DFT results

HSE06@PBE run on In2Zn3S6 [P3m1], under biaxial strain of +3.6% in the (0001) plane finished: calculated energy band gap = 1.40 eV [expt.: In2Zn3S6 (P3m1): optical gap = 2.74 eV (extrapolated as for an indirect gap, at room temperature, by diffuse reflectance, on a powder)]
WC run on MoWGe2Si2 [P4/mmm] finished: calculated energy band gap = 0.00 eV